Simulation summary

NbS2F2 (P-1), pressure: 2 GPa by HSE06+D3(BJ) => lowest optical phonon at the zone centre (negative if imaginary) 129.1 cm⁻¹
Sr3STe2 (P-3m1) by PBEsol => volume 32.6 Å³/atom
RaPbSeO6 (P312), same cell size and shape as RaPbTeO6 by HSE06 => computed smallest direct gap 2.431 eV
Ga2AlInP4 (Amm2) by LDA => computed band gap 1.01 eV
CeCuOTe (P4/nmm) by PBEsol (remark: without LO-TO splitting) => highest zone-center phonon 401 cm-1
Li2SiS3 (Cmc21), pressure: 6 GPa by DSH => computed band gap 5.01 eV
InAl2Ga2PAs4 (Cm) by PET-OMAD-S (machine-learned potential) => longitudinal speed of sound in a polycrystal 4.939 km/s, transverse speed of sound in a polycrystal 2.745 km/s, elastic Debye temperature 318.8 K
Nb3Si5As (C2), same cell size and shape as Nb3Ge5As by r2SCAN => density of states within about 0.2 eV of the Fermi level 0.296 states/eV per atom
Bi5SbWO12 (P1) by r2SCAN => formation energy -1.54 eV/atom
Na2BaSrSb2 (P-4m2) by HISS => elastic constant C13 14.46 GPa, elastic constant C33 45.75 GPa, elastic constant C44 9.57 GPa, Poisson's ratio (Hill average) 0.293, longitudinal speed of sound in a polycrystal 3.356 km/s, transverse speed of sound in a polycrystal 1.817 km/s
BaAgAuTe2 (Cmme) by PBEsol (remark: doubtful) => mean electronic relative permittivity 12.21, long-wavelength refractive index (mean over directions) 3.494
PdCuGa2 (Fm-3m) by GAM => volume 14.6 Å³/atom
MgZn4Se2Te3 (R3m) by SevenNet-l3i5 (machine-learned potential) => volume 28.1 Å³/atom
ordered Sc2In0.5Al0.5 (P-6m2) by MACE-MPA-0 (machine-learned potential) => formation energy -0.36 eV/atom
BaSr3Mg2Sb2As2 (Cm) by vdW-DF => formation energy -1.14 eV/atom
BaMgYWO6 (Cm) by HSE06 => elastic Debye temperature 460.1 K
In2GeSb2Te7 (P-3m1) by rVV10 (remark: without LO-TO splitting) => highest zone-center phonon 158 cm-1
In2SnPb (I-4m2) by LDA => volume 26.3 Å³/atom
Ta3Au2 (I4/mmm) by HSE06 => density of states within about 0.2 eV of the Fermi level 0.472 states/eV per atom
Ta2Sn (I4/mmm) by r2SCAN => lattice constant a 3.546 Å, lattice constant c 9.073 Å, density 13.99 g/cm³, mean distance to the nearest neighbour 2.898 Å
AlInWO6 (P312), +2% biaxial strain in (10-10), no Poisson relaxation by PBEsol => lowest optical phonon at the zone centre (negative if imaginary) 111.6 cm⁻¹, mean electronic relative permittivity 5.980, long-wavelength refractive index (mean over directions) 2.445
zinc blende ZnSe (F-43m), uniaxial strain ε = -0.5% along [110] by PBEsol => lowest optical phonon at the zone centre (negative if imaginary) 209.8 cm⁻¹, mean lattice thermal conductivity at 300 K 19.55 W/(m K), mean lattice thermal conductivity at 300 K with a single isotope of each element 20.59 W/(m K) [observed: unstrained ZnSe (F-43m): thermal conductivity 0.19 W/(cm K) (298 K)]
KCaSb (P4/nmm) by r2SCAN => formation energy -0.98 eV/atom
Ta3W (P4/mmm) by LDA (VWN) => density of states within about 0.2 eV of the Fermi level 1.088 states/eV per atom, mean Fermi velocity 5.699 10⁵ m/s
HfTaGa (Ima2) by MACE-MPA-0 (machine-learned potential) => lowest optical phonon at the zone centre (negative if imaginary) 52.78 cm⁻¹
AgInTe2 (I-42d), uniaxial strain ε = +1.5% along [110] by PET-MAD-S 1.6 (machine-learned potential) => volume 34.2 Å³/atom [observed: unstrained AgInTe2 (I-42d): volume 33.02 Å³/atom (diffraction)]
AgAl6 (C2/m) by MACE-MPA-0 (machine-learned potential) => formation energy 0.00 eV/atom
zinc blende MgTe by PBEsol+D3(BJ) => computed band gap 2.71 eV [observed: band gap 3.4 eV (zincblende, direct, low temperature)]
Ta2Ti2GeSi (P4mm), sheared by +2.25% between the [110] and [001] axes by LDA => density of states within about 0.2 eV of the Fermi level 0.548 states/eV per atom, energy relative to the unstrained cell 2.000 meV/atom, shear stress 1.903 GPa
Sn4GeSe5 (I4) by PET-OMAD-S (machine-learned potential) => volume 25.5 Å³/atom
ordered SiTe0.5S1.5 (C2) by HSE06 => computed band gap 3.09 eV
DyWO4 (Cmmm) by PBEsol => volume 12.9 Å³/atom